According to LDA, an isolated sheet of Hf3Se5Te (-1.6% uniaxial strain along a shortest lattice vector) has a valence band maximum below the vacuum level of 5.41 eV.

At the PET-MAD-S 1.6 (machine-learned potential) level, Cu2ZnHfSe4 in I-42m shows a formation energy from the elements of -0.74 eV/atom.

According to PBE, Mg2ZnO3 in C2/c has a V/N of 9.8 Å3/atom.

At the RPBE level, MnGeO4 in Cmmm, no. 65 (remark: not the ground state) shows a magnetization M of 0.50 μ_B/atom.

At the PBEsol level, hexagonal WO3 in P6/mmm shows a lattice constant a of 7.379 Å, a c of 3.794 Å, a ρ of 6.456 g/cc, an average distance from each atom to its closest neighbor of 1.898 Å, a smallest first-neighbour distance of oxygen of 1.897 Å and a longest O bond length in the first coordination shell of 1.900 Å. Experimentally, it has a = 7.298, c = 3.899 Å (powder, diffraction). Experimentally, WO3 (P21/c) has a density of 7.16 g/cm³.

At the HSE06@PBE level, bulk Janus 3R-MoSSe (+3% uniaxial strain along [11-20]) shows a calculated minimum direct energy gap of 1.994 eV.

At the optB86b-vdW level, TaPtS4 in P2/m, no. 10 (on the lattice of TaPtSe4) shows a DOS within ~0.2 eV of E_F of 0.545 states/eV per atom.

At the PBEsol level, BaGdSi4 in Immm, no. 71 (-1% biaxial strain in the (010) plane) shows a V/N of 21.5 Å3/atom.

At the PBEsol level, TiGeO4 in P21/c (-1.5% uniaxial strain along [100]) shows a frequency of the lowest Γ-point optical mode (negative values denote imaginary frequencies) of 55.03 cm-1, a mean high-frequency relative permittivity of 6.203 and an orientationally averaged refractive index in the long-wavelength limit of 2.491.

At the PBE+U level, SrFe5O8 in P4/m, no. 83 shows a largest on-site spin moment of 4.160 Bohr magnetons.

According to WC, spinel ZnCr2S4 in Fd-3m, no. 227 (-1.5% uniaxial strain along [001], other dimensions held) has a magnetization M of 0.86 μ_B/atom. Experimentally, unstrained ZnCr2S4 (Fd-3m) has a saturation moment per atom of 0.8571 μB (single crystal, in a saturating field, 1.5 K, pulsed-field magnetisation).

At the PBE+D3(BJ) level, SnGe5N8 in R-3m, no. 166 (remark: doubtful: it includes the strain energy of another functional's geometry) shows a formation energy from the elements of 0.05 eV/atom.

According to PET-OMAD-S (machine-learned potential), GaScO3 in R3c, no. 161 (+0.8% uniaxial strain along [11-20]) has an energy relative to the unstrained structure of 0.446 meV/atom and a σ (uniaxial, tension positive) of 1.682 GPa.

According to optB88-vdW, scheelite-type AgTcO4 in I41/a, no. 88 (+3% uniaxial strain along [001]) (remark: doubtful) has a directional harmonic mean hole mass ⟨1/m_h*⟩⁻¹ of 2.221 m₀.

At the MS2 level, Ru2Co2Cu3Al7 in P4mm, no. 99 (at 12 GPa) shows a DOS within ~0.4 eV of E_F of 0.308 states/eV per atom and a spin polarization near E_F of 2.24 %.

At the revPBE level, VHfCN in P4/mmm, no. 123 (remark: doubtful: it includes the strain energy of another functional's geometry) shows a formation energy from the elements of -0.77 eV/atom.